Calculated properties

## C2 N5 Nb4 Ta3 (R3m, rhombohedral), at 4 GPa
r2SCAN results
volume: 10.8 Å³/atom

## stillwellite-type lead borophosphate
r2SCAN results
volume: 11.9 Å³/atom
experimental value: volume 11.55 Å³/atom (diffraction)

## ilmenite-type CuVO3 (R-3, rhombohedral)
r2SCAN results
volume: 9.9 Å³/atom

## Cd1 Pb1 S2 (P3m1, trigonal)
PET-MAD-S 1.6 (machine-learned potential) results
volume: 29.9 Å³/atom

## Al1 Cd1 In1 Se4 (I-4, tetragonal)
r2SCAN results
volume: 28.0 Å³/atom

## ScRh (P4/mmm)
PBEsol results
volume: 16.2 Å³/atom
experimental value: ScRh (Pm-3m): volume 16.45 Å³/atom (diffraction)

## Al1 In3 N3 P1 (P3m1, trigonal)
r2SCAN results
volume: 16.4 Å³/atom

## SbSe2 (C2/m), +1% biaxial strain in the (001) plane
r2SCAN+D3(BJ) results
volume: 27.7 Å³/atom

## C2H5N3O3 (Cc, monoclinic), at 3 GPa
PET-OMAD-S+D3(BJ) (machine-learned potential) results
volume: 7.1 Å³/atom
experimental value: C2H5N3O3 (Cc) at ambient pressure: volume 8.42 Å³/atom (77 K, diffraction)

## AlB2-type chromium diboride (P6/mmm, hexagonal), +2% biaxial strain in the (0001) plane
MACE-MPA-0 (machine-learned potential) results
volume: 7.8 Å³/atom
experimental value: unstrained CrB2 (P6/mmm): volume 7.82 Å³/atom (diffraction)

## C2H2Cl4 (P21/c, monoclinic), at 2 GPa
rVV10 results
volume: 15.6 Å³/atom

## Ir1 Y3 (Cmcm, orthorhombic)
r2SCAN results
volume: 27.2 Å³/atom

## Al3 Nb1 Ru4 (Cmmm, orthorhombic), +1.6% biaxial strain in the (100) plane
r2SCAN results
volume: 14.2 Å³/atom

## Cr1 Pd4 Ti1 (C2/m, monoclinic)
PBEsol results
remark: not the ground state
volume: 14.3 Å³/atom

## Ni2Co4Al3 (P-3m1)
EAM (force field) results
volume: 12.4 Å³/atom

## germanium(IV) selenide (GeSe2) (I-42d, tetragonal), -0.5% biaxial strain in the (110) plane
HSE06 results
volume: 28.5 Å³/atom

## RhNi3Al4 (P4/mmm)
r2SCAN results
volume: 12.2 Å³/atom

## zirconium(IV) sulfide (ZrS2) (P63mc, hexagonal)
r2SCAN+rVV10 results
volume: 23.1 Å³/atom

## Mo5 Ta1 Ti2 (I4/mmm, tetragonal)
EAM (force field) results
volume: 16.2 Å³/atom

## scandium disilicide (ScSi2) (Cmcm, orthorhombic)
GAM results
remark: doubtful: it relaxed to a cell whose proportions differ from the given one's by over 8%
volume: 14.0 Å³/atom
experimental value: ScSi2 (P6/mmm): volume 15.02 Å³/atom (diffraction)

## double perovskite Ba2MnReO6
PBE+U results
volume: 14.1 Å³/atom

## S1 Sb3 Sc1 Se4 Te1 (Pm, monoclinic), at 4.5 GPa
r2SCAN+D3(BJ) results
volume: 24.6 Å³/atom

## Ga1 Si1 V2 (P63/mmc, hexagonal)
r2SCAN+rVV10 results
volume: 14.9 Å³/atom

## HfPd8 (I4/mmm), +2% uniaxial strain along [001]
GFN1-xTB (tight binding) results
volume: 16.7 Å³/atom